First-principles data

Within DFT-HSE06, WPd3Rh5 (space group Imm2) is found to have a mean atomic volume of 14.0 Å³/atom. AgCuAu2Sn2 (space group Immm) (+1% strain applied along the [100] axis) was studied in DFT-PBEsol, where its mean atomic volume equals 18.8 Å³/atom. IrSnTe4 (space group C2/m) was studied in DFT-PBEsol, where its mean atomic volume equals 27.2 Å³/atom. Within PET-MAD-S 1.6+D3(BJ) (machine-learned potential), urea phase IV (CH4N2O) (P = 2 GPa) is found to have a mean atomic volume of 7.2 Å³/atom. Cs4BiPO5 (space group Cm) was studied in MACE-MPA-0+D3(BJ) (machine-learned potential), where its mean atomic volume equals 26.1 Å³/atom. In experiments on VRh (P4/mmm), the volume is 13.58 Å³/atom (diffraction). L10 VRh was studied in AM05, where its mean atomic volume equals 13.1 Å³/atom. MnFe2Ga (space group P4/mmm) was studied in PET-OMat-S (machine-learned potential) (remark: not the ground state), where its mean atomic volume equals 12.2 Å³/atom. Ba2YInAg2S2Se4 (space group C2/m) (-0.75% strain applied along the [100] axis) was studied in DFT-r2SCAN, where its mean atomic volume equals 25.7 Å³/atom. Within vdW-DF-C09, BaZn2Bi2 (space group P-3m1) is found to have a mean atomic volume of 30.5 Å³/atom. In6O (space group R-3m) was studied in DFT (LDA), where its mean atomic volume equals 29.5 Å³/atom. Pt4CoRuCu8 (space group P2/m) was studied in DFT-PBEsol, where its mean atomic volume equals 12.7 Å³/atom. Hf2AuAl (space group I4/mmm) was studied in rSCAN, where its mean atomic volume equals 18.6 Å³/atom. CsNaCd2P2 (space group P4mm) was studied in DFT-PBEsol, where its mean atomic volume equals 26.9 Å³/atom. Experimentally, CsO2 (I4/mmm) has a volume of 24.55 Å³/atom (diffraction). Within optB88-vdW, tetragonal CsO2 is found to have a mean atomic volume of 22.6 Å³/atom. Within DFT-r2SCAN, YZnIn2 (space group P4/nmm) is found to have a mean atomic volume of 23.0 Å³/atom. Experimentally, C4H11NO2S (Pmn21) has a volume of 8.89 Å³/atom (100 K, diffraction). Within rVV10, C4H11NO2S (space group Pmn2_1) (remark: doubtful: two programs disagree under rVV10) is found to have a mean atomic volume of 8.5 Å³/atom. Within DFT-r2SCAN, HfZr7C4O (space group R3m) is found to have a mean atomic volume of 15.6 Å³/atom. InAlSe3 (space group Cmc21) (+3% biaxial strain in the (010) plane) was studied in HSE06+D3, where its mean atomic volume equals 26.8 Å³/atom. AlBN2 (space group P3m1) was studied in DFT-r2SCAN, where its mean atomic volume equals 8.2 Å³/atom. Ti2Ir3Ni2Al3 (space group P4mm) was studied in DFT-r2SCAN, where its mean atomic volume equals 13.4 Å³/atom. Measurements on unstrained FePt3 (Pm-3m) find a volume of 14.42 Å³/atom (diffraction). isoferroplatinum (FePt3) (under biaxial strain of -0.8% in the (001) plane) was studied in MEAM (force field) (remark: not the ground state), where its mean atomic volume equals 14.1 Å³/atom. Ga6InN2As5 (space group Cm) was studied in DFT-PBEsol, where its mean atomic volume equals 19.5 Å³/atom. Within DFT-r2SCAN, Sc9Al3N2 (space group P-3m1) (P = 4 GPa) is found to have a mean atomic volume of 17.9 Å³/atom. Within MACE-MPA-0 (machine-learned potential), Ti6Ga2S (space group Fm-3m) is found to have a mean atomic volume of 17.0 Å³/atom.